With r2SCAN+SOC, we obtain for orthorhombic ordered Cd0.25Hg0.75Se0.25Te0.75 (Amm2, #38) a heat of formation of -0.33 eV atom⁻¹. With PET-OMat-S (machine-learned potential), we obtain for cubic Au7 Rh1 (Fm-3m, #225) a heat of formation of 0.05 eV atom⁻¹. Calculations on monoclinic Al1 I4 Y1 (C2/m, #12) with TPSS (remark: doubtful: it includes the strain energy of another functional's geometry) yield a heat of formation of -1.02 eV atom⁻¹. With DFT-r2SCAN, we obtain for cubic Ag1 Si1 Y2 (Fm-3m, #225) a heat of formation of -0.50 eV atom⁻¹. With r2SCAN+rVV10, we obtain for MnFeSe2 (P-4m2) a heat of formation of -0.28 eV atom⁻¹. Calculations on hexagonal Ge1 La1 Ni1 (P-6m2, #187) with DFT-HSE06 yield a heat of formation of -0.76 eV atom⁻¹. Calculations on trigonal Ba1 Ca2 S3 (P-3m1, #164) with DFT-PBEsol yield a heat of formation of -2.15 eV atom⁻¹. With MACE-MPA-0 (machine-learned potential), we obtain for tetragonal Ca2 O1 Te1 (P4/nmm, #129) a heat of formation of -2.32 eV atom⁻¹. With rVV10, we obtain for GaSb3Se3Te3 (Pm) a heat of formation of -0.18 eV atom⁻¹. Calculations on Sc3SiO (P4/mbm) with r2SCAN+rVV10 yield a heat of formation of -1.72 eV atom⁻¹. Calculations on Au3TaSSe3 (R3m) with DFT-HSE06 (remark: doubtful: it includes the strain energy of another functional's geometry) yield a heat of formation of -0.42 eV atom⁻¹. With PET-OMat-S (machine-learned potential), we obtain for orthorhombic Nb1 Si2 Ti1 (Pmc2_1, #26) a heat of formation of -0.69 eV atom⁻¹. Calculations on monoclinic In1 Sc3 Te6 Tl2 (C2/m, #12) with DFT (LDA) yield a heat of formation of -0.88 eV atom⁻¹. With LAK, we obtain for Ti2Zr4N3 (Cm) (remark: doubtful: it includes the strain energy of another functional's geometry) a heat of formation of -1.21 eV atom⁻¹. Calculations on trigonal ordered Ga0.5Al2.5N2P (P3m1, #156) with rMS-RPBEl yield a heat of formation of -0.72 eV atom⁻¹. With DFT-r2SCAN, we obtain for Re5Ga (Cmmm) (remark: doubtful: it includes the strain energy of another functional's geometry) a heat of formation of 0.16 eV atom⁻¹. Calculations on trigonal Hf1 N4 Nb1 Ti2 (P3m1, #156) with MACE-MPA-0 (machine-learned potential) yield a heat of formation of -1.58 eV atom⁻¹. Calculations on Ba6AlGaO10 (I-42m) with MACE-MPA-0 (machine-learned potential) yield a heat of formation of -2.56 eV atom⁻¹. Calculations on tetragonal ordered Zr0.5Ti0.5Co3Al2 (I4/mmm, #139) with optB88-vdW (remark: doubtful: it includes the strain energy of another functional's geometry) yield a heat of formation of -0.52 eV atom⁻¹. With DFT-r2SCAN, we obtain for rhombohedral Al7 As3 P4 (R3m, #160) a heat of formation of -0.69 eV atom⁻¹. With AM05, we obtain for monoclinic Ga5 Sc4 Si3 (Cm, #8) a heat of formation of -0.50 eV atom⁻¹. With PET-OMat-S (machine-learned potential), we obtain for cubic Pd3 Zr1 (Pm-3m, #221) a heat of formation of -0.82 eV atom⁻¹. As measured, Pd3 Zr1 (P63/mmc) has a formation enthalpy of -337.6 kJ/mol (powder, direct synthesis calorimetry). Calculations on rhombohedral F6 Pb1 Pd1 (R-3m, #166) with DFT-r2SCAN yield a heat of formation of -1.94 eV atom⁻¹. With r2SCAN+SOC, we obtain for trigonal Al6 P1 Sb5 (P3m1, #156) (remark: doubtful: it includes the strain energy of another functional's geometry) a heat of formation of -0.29 eV atom⁻¹.